First-principles data

| Formula | Space group | Case | Method | Remark | Result | expt. |
|---|---|---|---|---|---|---|
| Sn3Ge | Fm-3m | - | HSE03 | doubtful: the k-mesh, or the interpolation on it, may be too coarse | D(E) averaged from about 0.2 eV below to about 0.2 eV above EF 0.568 states/eV per atom; mean Fermi speed 12.66 10⁵ m/s | - |
| Fe5W3 intermetallic | R32, #155 | - | HSE06 | - | D(E) averaged from about 0.2 eV below to about 0.2 eV above EF 0.502 states/eV per atom; spin polarisation in the vicinity of the Fermi level 33.64 %; Voigt–Reuss–Hill shear modulus 70.63 GPa; isotropic Young's modulus in the Voigt–Reuss–Hill (VRH) scheme 188.2 GPa; stiffness matrix element C11 267.5 GPa; stiffness matrix element C12 117.0 GPa | - |
| molybdenum vanadium sulfide MoV2S6 | R-3, #148 | constrained to the MoSn2S6 lattice | rVV10+SOC | - | D(E) averaged from about 0.2 eV below to about 0.2 eV above EF 0.701 states/eV per atom; largest local magnetic moment (spin contribution) 1.745 μ_B; maximum on-site orbital magnetic moment (absolute value) 0.061 μ_B | - |
| MoPt2Cu | P4/mmm | - | HSE06 | - | D(E) averaged from about 0.2 eV below to about 0.2 eV above EF 0.395 states/eV per atom; mean Fermi speed 6.853 10⁵ m/s | - |
| zirconium platinum boride ZrPt3B | Pm-3m, #221 | - | GGA-PBEsol | - | D(E) averaged from about 0.2 eV below to about 0.2 eV above EF 0.879 states/eV per atom | - |
| InAlPSb | R3m, #160 | (0001) in-plane biaxial strain of -1.2% | r²SCAN | - | D(E) averaged from about 0.2 eV below to about 0.2 eV above EF 0.034 states/eV per atom; strain energy 3.053 meV atom⁻¹; mean biaxial stress (tension positive) -1.486 GPa | - |
| ZrRuZn2 | P4/mmm | on the lattice of ZrRuAu2 | OFR2 | - | D(E) averaged from about 0.2 eV below to about 0.2 eV above EF 0.697 states/eV per atom | - |
| nickel tin oxide NiSnO2 | P63/mmc, #194 | - | LDA+SOC | not the ground state | D(E) averaged from about 0.2 eV below to about 0.2 eV above EF 0.647 states/eV per atom; largest local magnetic moment (spin contribution) 1.055 μ_B; maximum on-site orbital magnetic moment (absolute value) 0.101 μ_B | - |
| Cd9Li | P4/mmm | on the lattice of Ag9Li | SOGGA | - | D(E) averaged from about 0.2 eV below to about 0.2 eV above EF 0.291 states/eV per atom | - |
| Ta5Co intermetallic | C2/m, #12 | - | r²SCAN+rVV10 | - | D(E) averaged from about 0.2 eV below to about 0.2 eV above EF 0.667 states/eV per atom | - |
| scandium molybdenum boride Sc2MoB6 | P6/mmm, #191 | - | HSE06 | - | D(E) averaged from about 0.2 eV below to about 0.2 eV above EF 0.100 states/eV per atom | - |
| Pb2GeSn | P3m1, #156 | - | r²SCAN-L | - | D(E) averaged from about 0.2 eV below to about 0.2 eV above EF 0.180 states/eV per atom | - |
| barium yttrium nickel silicide BaYNi2Si2 | P4mm, #99 | - | vdW-DF3-opt2 | - | D(E) averaged from about 0.2 eV below to about 0.2 eV above EF 0.640 states/eV per atom | - |
| copper mercury lead sulfide Cu2HgPbS4 | I-42m, #121 | (001) in-plane biaxial strain of -1% | GGA-PBEsol | - | D(E) averaged from about 0.2 eV below to about 0.2 eV above EF 0.301 states/eV per atom; strain energy 0.819 meV atom⁻¹; mean biaxial stress (tension positive) -0.602 GPa | - |
| Ta3RuCd2 intermetallic | P4/mmm, #123 | - | LDA | - | D(E) averaged from about 0.2 eV below to about 0.2 eV above EF 0.838 states/eV per atom | - |
| TiMoCu intermetallic | P4/nmm, #129 | - | LDA | - | D(E) averaged from about 0.2 eV below to about 0.2 eV above EF 0.541 states/eV per atom | - |
| LaAg2Ga2 | I4/mmm | - | revTPSS | - | D(E) averaged from about 0.2 eV below to about 0.2 eV above EF 0.555 states/eV per atom | - |
| MoNi2 | P6/mmm | - | HSE06 | - | D(E) averaged from about 0.2 eV below to about 0.2 eV above EF 0.511 states/eV per atom; mean Fermi speed 6.941 10⁵ m/s | - |
| CSi4 | R-3m, #166 | - | HSE06 | - | D(E) averaged from about 0.2 eV below to about 0.2 eV above EF 0.069 states/eV per atom | - |
| YNiGa2Al4 | P4/mmm | - | HISS | - | D(E) averaged from about 0.2 eV below to about 0.2 eV above EF 0.146 states/eV per atom | - |
| A15 Fe | Pm-3n | - | r²SCAN | - | D(E) averaged from about 0.2 eV below to about 0.2 eV above EF 0.765 states/eV per atom; spin polarisation in the vicinity of the Fermi level -67.77 %; largest local magnetic moment (spin contribution) 2.819 μ_B | Fe (fcc, Fm-3m): ordered moment 0.7 μB (for Fe, metastable fcc phase) |
| Mn4GaAl intermetallic | Cmmm, #65 | - | GGA-PBEsol | - | D(E) averaged from about 0.2 eV below to about 0.2 eV above EF 0.945 states/eV per atom; Voigt–Reuss–Hill shear modulus 123.3 GPa; isotropic Young's modulus in the Voigt–Reuss–Hill (VRH) scheme 313.7 GPa; Hill-averaged Poisson ratio 0.272; longitudinal wave velocity of the polycrystalline aggregate 7.106 km s⁻¹; transverse elastic wave velocity in the polycrystal 3.979 km s⁻¹ | - |
| Rh3AsP | I212121, #24 | (100) in-plane biaxial strain of +2.4% | r²SCAN+rVV10+SOC | - | D(E) averaged from about 0.2 eV below to about 0.2 eV above EF 0.473 states/eV per atom; strain energy 16.39 meV atom⁻¹; mean biaxial stress (tension positive) 7.283 GPa | - |
| zirconium manganese oxide Zr3MnO | Pm-3m, #221 | uniaxial strain ∥ [110]: -3% | r²SCAN | - | D(E) averaged from about 0.2 eV below to about 0.2 eV above EF 0.706 states/eV per atom; spin polarisation in the vicinity of the Fermi level -30.40 %; largest local magnetic moment (spin contribution) 4.082 μ_B; strain energy 7.514 meV atom⁻¹; axial stress under uniaxial loading (tensile positive) -4.593 GPa | - |
| NiCu2 intermetallic | C2/m, #12 | - | r²SCAN | - | D(E) averaged from about 0.2 eV below to about 0.2 eV above EF 0.690 states/eV per atom | - |
| WRu | Pmma | - | HSE06 | - | D(E) averaged from about 0.2 eV below to about 0.2 eV above EF 0.792 states/eV per atom; mean Fermi speed 4.378 10⁵ m/s | - |
| vanadium germanide VGe2 | I4/mmm, #139 | - | HSE06 | - | D(E) averaged from about 0.2 eV below to about 0.2 eV above EF 0.319 states/eV per atom; mean Fermi speed 6.533 10⁵ m/s | - |
| La2Rh4CoNiB2 | I4/mmm, #139 | - | r²SCAN | - | D(E) averaged from about 0.2 eV below to about 0.2 eV above EF 0.298 states/eV per atom; spin polarisation in the vicinity of the Fermi level -70.98 %; largest local magnetic moment (spin contribution) 1.096 μ_B | - |
| VOs | Pm-3m | - | MS-B86bl | - | D(E) averaged from about 0.2 eV below to about 0.2 eV above EF 1.314 states/eV per atom; mean Fermi speed 3.772 10⁵ m/s | - |
| B19 TiAu | Pmma, #51 | - | MS-B86bl | - | D(E) averaged from about 0.2 eV below to about 0.2 eV above EF 0.788 states/eV per atom; mean Fermi speed 3.454 10⁵ m/s; spin polarisation in the vicinity of the Fermi level 12.82 %; largest local magnetic moment (spin contribution) 0.838 μ_B | ordered moment 0.15 μB (for Ti, at 2 K, by neutron diffraction, on a polycrystal) |
| YTiN | P4/nmm | - | LDA | - | D(E) averaged from about 0.2 eV below to about 0.2 eV above EF 0.897 states/eV per atom | - |
| In2Ga2SbAs3 | P3m1 | - | GGA-PBEsol | - | D(E) averaged from about 0.2 eV below to about 0.2 eV above EF 0.031 states/eV per atom; Voigt–Reuss–Hill shear modulus 29.21 GPa; isotropic Young's modulus in the Voigt–Reuss–Hill (VRH) scheme 74.76 GPa; stiffness matrix element C11 97.71 GPa; stiffness matrix element C12 40.17 GPa; stiffness matrix element C13 28.50 GPa | - |